Simulation summary

Formula & Symmetry & System & Functional & Remark & Result & lab value \\
\hline
Sn$_{3}$Ge$_{2}$S$_{2}$Se$_{8}$ & #8 & 2D slab, 2 monolayers & rVV10 & doubtful & CBM depth below vacuum 5.89 eV & - \\
Y4ScS4 & I4/m & (110) surface, 11.9 Å film & HSE06 hybrid DFT & - & WF 2.60 eV & - \\
HfSSe & #1 & substitutional antimony on the selenium site (site 1 of 5), 1 out of 10 & r²SCAN+D3(BJ) & doubtful & net μ$_{spin}$ per cell 0.333 μB; largest local magnetic moment (spin contribution) 0.107 μB & - \\
Zr$_{5}$Ru & #12 & - & optB88-vdW & doubtful: it includes the strain energy of another functional's geometry & formation energy per atom -0.21 eV atom⁻¹ & - \\
orthorhombic Ba$_{2}$In$_{2}$O$_{5}$ & - & substitutional aluminum on the indium site (4-fold site), 1 out of 8 & MS-PBEl & - & calculated max. energy gap near E$_{F}$ 1.376 eV; calculated gap between the highest occupied and lowest unoccupied levels 1.376 eV & Ba2In2O5 (Ima2): optical gap = 2.94 eV (at an unstated temperature, by diffuse reflectance spectroscopy, on a polycrystal) \\
In$_{6}$Ga$_{2}$PtO$_{8}$ & #225 & - & HISS & - & calculated max. energy gap near E$_{F}$ 2.075 eV; calculated gap between the highest occupied and lowest unoccupied levels 2.075 eV & - \\
TaRu3 & R-3m & (0001) surface, 15.4 Å film & GGA-PBEsol & - & surface energy σ 2.58 J/m^2 & - \\
cubic BaZrO3 & Pm-3m & - & HSE06 hybrid DFT & - & calculated max. energy gap near E$_{F}$ 4.751 eV; calculated gap between the highest occupied and lowest unoccupied levels 4.751 eV & band gap = 4.74 eV (cubic perovskite, UV-visible transmittance) \\
Al$_{2}$NP(11-20) surface & #160 & 8.7 Å thick & DFT-LDA & - & CBM depth below vacuum 4.44 eV & - \\
wurtzite GaAs & - & substitutional platinum on the gallium site, 4.17% Pt-doped & r2SCAN meta-GGA & doubtful: the moment doesn't fit the electron count, so bands are partly filled on this k-mesh & net μ$_{spin}$ per cell 1.25 μB; largest local magnetic moment (spin contribution) 0.335 μB & - \\
Mg$_{7}$InCu$_{2}$Ga$_{2}$ & #24 & distant dopant pair & DFT-LDA & - & electronic DOS in a window of about ±0.4 eV centered on the Fermi energy 0.364 states/eV per atom & - \\
Fe$_{3}$Pt$_{2}$Ni$_{3}$ & #99 & substitutional copper on the iron site (next to 6 Fe, 2 Ni and 4 Pt), 1 out of 12 & MACE-MPA-0 (machine-learned potential) & - & substitution energy E$_{sub}$ 0.21 eV & - \\
CaY2Se4 & Imma & (110) surface, 14.5 Å film & HSEsol+SOC & - & calculated band gap E$_{g}$ 2.21 eV & - \\
Au$_{2}$Ag$_{7}$InSn$_{2}$ & #156 & neutral missing indium atom, 48-atom supercell, elemental reference states & HSE06 hybrid DFT & doubtful: it includes the strain energy of another functional's geometry & defect formation energy 0.10 eV & - \\
Zr$_{3}$CrAl$_{2}$C$_{2}$ & #156 & - & PBEsol+DMFT & - & largest screened d-shell local moment in the paramagnetic phase 1.043 μB; largest instantaneous d-shell moment m$_{inst}$ 2.252 μB & - \\
Ca$_{4}$LaSe$_{5}$(110) surface & #139 & 8.9 Å thick & HSE06 hybrid DFT & - & calculated band gap E$_{g}$ 0.00 eV & - \\